Simulation summary

r²SCAN+SOC gives the (100) surface of AlB2P2As (C2) (10.3 Å film) (remark: doubtful: it includes the strain energy of another functional's geometry) a surface formation energy of 1.29 J/m2.

optB88-vdW predicts that a Cd_Pd center in monoclinic Y₃Ir₂Pd (C2/m) (1-in-4 replacement) has an average DOS within approximately ±0.4 eV of the Fermi level of 0.502 states/eV per atom.

LDA predicts that Y2FeAl2Ga4 (I4/mmm) (remark: doubtful: it includes the strain energy of another functional's geometry) has an E_f of -0.55 eV/atom.

SevenNet-l3i5 (machine-learned potential) predicts that a Si_Al center (next to 6 Al, 4 Cu and 4 Rh) in tetragonal RhCu₂Al₃ (P4/mmm) (1-in-12 replacement) has a substitution energy E_sub of 0.81 eV.

r2SCAN gives the orthorhombic Bi₂SSe₂(0 1 0) surface (Pnma) (4.1-Å-thick slab) an electron affinity of 4.25 eV.

r2SCAN predicts that a V_Sc× center (13-fold site) in monoclinic Sc₅Pd₄Ge₆ (C2/m) (supercell of 30 atoms) has a mean outward NN displacement Δr around the defect of -0.029 Å and a maximum host-atom displacement of 0.210 Å.

EAM (force field) gives the orthorhombic Ti₂Pt₃(0 1 0) surface (Cmcm) (7.1-Å-thick slab) a surface formation energy of 1.83 J/m2.

r²SCAN+D3(BJ)-ATM gives InGaN2 (Cc) a calculated widest gap in the density of states around E_F of 0.888 eV and a calculated energy gap between occupied and unoccupied states of 0.888 eV. Experiment gives In0.5Ga0.5N (alloy, wurtzite, P63mc) a band gap of 1.75 eV (film, 295 K, optical absorption).

HSE06 gives the tetragonal ordered In₀.₅Al₀.₅P(1 1 0) surface (I-42d) (4.0-Å-thick slab) an ionization energy of 6.24 eV.

r2SCAN predicts that N substituting for O (next to 1 Ti and 2 W) in HfWTi2O8 (P-4m2) (6.25% N) (remark: doubtful: the cells may differ in a second way, such as a distortion that only some of them made, so their differences needn't come from the stated change) has a c of 9.609 Å, an average nearest-neighbor distance at the 3-coordinate dopant site of 1.938 Å and a per-atom volume change ΔV/V_0 of 2.765 %.

r²SCAN+SOC gives rhombohedral AgCu (R-3m) an average DOS within approximately ±0.4 eV of the Fermi level of 0.272 states/eV per atom.

HSE06+D3 predicts that trigonal Lu₂CAt₂ (P-3m1) has a lattice parameter along the a axis of 3.820 Å, a c of 10.75 Å, a density ρ of 9.557 g cm⁻³, a mean NN distance of 2.774 Å and an average interlayer distance d of 10.75 Å.

HSE06 predicts that Y substituting for Sr in SrPdAg4 (F-43m) (1 in 4) has a substitution energy E_sub of -0.80 eV.

PET-OMat-S (machine-learned potential) gives trigonal RhCo (P-3m1) a stiffness matrix element C44 of 97.44 GPa, a Poisson's ratio ν_H in the Hill approximation of 0.272, a polycrystalline longitudinal sound velocity of 5.907 km/s, a transverse wave speed c_T in a polycrystalline solid of 3.306 km/s and an elastic-constant Debye temperature T_D of 469.6 K.

r2SCAN predicts that a Zr_Ca center in orthorhombic Ca₂IrPt₃Si₄ (C222) (1-in-6 replacement) has a lattice parameter along the a axis of 5.772 Å, a lattice constant b of 5.771 Å, a c of 10.11 Å, an average nearest-neighbor distance at the 16-coordinate dopant site of 3.167 Å and a per-atom volume change ΔV/V_0 of -1.122 %.

HLE16 predicts that monoclinic YAlNb₂O₈ (C2) (remark: doubtful) has a hole conductivity effective mass (directional harmonic mean) of 3.433 m₀.

SCAN gives TlBr (Cmcm) a calculated widest gap in the density of states around E_F of 2.396 eV and a calculated energy gap between occupied and unoccupied states of 2.396 eV. Experiment gives TlBr (CsCl type, Pm-3m) a band gap of 2.68 eV (indirect).

PBEsol gives a neutral Fe vacancy in FeCo2 (P4/mmm) (24-atom cell, Co-rich) a defect formation enthalpy ΔH_f of 1.76 eV.

HSE06 predicts that the tetragonal RhNi₃Al₄(1 1 0) surface (P4/mmm) (10.2-Å-thick slab) has a calculated bandgap of 0.00 eV.

r²SCAN+SOC predicts that the tetragonal CaTaGe(1 0 1) surface (P4/nmm) (14.3-Å-thick slab) has a calculated bandgap of 0.00 eV.

HISS predicts that the tetragonal Zr₂Sn(1 0 1) surface (I4/mcm) (4.4-Å-thick slab) has a vacuum work function of 3.88 eV.

r2SCAN predicts that a Ge_Sb center in hexagonal Sr₃BSbO₃ (P6₃/mmc) (1-in-6 replacement) has a substitution energy E_sub of 2.56 eV.

HSE06 predicts that the CsNiCl3-type rubidium cobalt trichloride(11-20) surface (13.8-Å-thick slab) (remark: doubtful: the reference from which the result counts may be unsound) has a surface formation energy of 0.09 J/m2.

PET-OMat-S (machine-learned potential) gives Pb substituting for Pt (11-fold site) in Pt2Si (P31m) (1 in 18) a substitution energy E_sub of 1.96 eV.